Simulation summary

hybrid DFT (HSE06) predicts that tetragonal RbZnAs (rubidium zinc arsenide) [P4/nmm] has a V/N of 26.7 Å^3/atom.

PET-OMAD-S (machine-learned potential) gives rhombohedral ordered Hg$_{0.4}$Zn$_{0.6}$S$_{0.2}$Se$_{0.8}$ [R3m] a V/N of 24.1 Å^3/atom.

DFT-PBEsol gives monoclinic ZrW$_2$N$_3$ (zirconium tungsten nitride) [Cm] a V/N of 10.6 Å^3/atom.

MS2 predicts that Mg2TeSe [Pmc21] has a V/N of 29.7 Å^3/atom.

GFN1-xTB (tight binding) gives AlAs [P42/mnm] (-2.4% uniaxial strain along [110]) a V/N of 22.8 Å^3/atom. When unstrained AlAs (F-43m) is measured, the volume is 22.67 Å³/atom (diffraction).

DFT (r2SCAN) predicts that Sn3TeSeI2 [Cm] has a V/N of 37.1 Å^3/atom.

BLYP gives cubic Fe$_3$Ge (iron germanide) [Pm$\bar{3}$m] ((001)-plane biaxial strain: -0.8%) a V/N of 12.6 Å^3/atom. In the lab, unstrained Fe3Ge (P63/mmc) shows a volume of 12.21 Å³/atom (diffraction).

SG4 gives brownmillerite In$_2$Sr$_2$O$_5$ (ε_[100] = +1.6%, uniaxial) a V/N of 15.6 Å^3/atom. Experiment gives unstrained In2Sr2O5 (Ima2) a volume of 15.46 Å³/atom (diffraction).

DFT (LDA) gives hexagonal MoTiS$_2$Se$_2$ [P$\bar{6}$m2] a V/N of 18.5 Å^3/atom.

r2SCAN+SOC predicts that Ta3AlC2 [P63/mmc] (+1.5% uniaxial strain along [0001]) has a V/N of 13.3 Å^3/atom. As measured, unstrained Ta3AlC2 (P63/mmc) has a volume of 13.32 Å³/atom (293 K, diffraction).

rVV10 gives trigonal Sn$_3$S$_5$Se [P3m1] (remark: doubtful: it relaxed to a cell whose proportions differ from the given one's by over 8%) a V/N of 23.3 Å^3/atom.

DFT-PBEsol predicts that tetragonal Si$_3$Ge$_2$Sn [I$\bar{4}$m2] (ε_[001] = +1.2%, uniaxial) has a V/N of 23.1 Å^3/atom.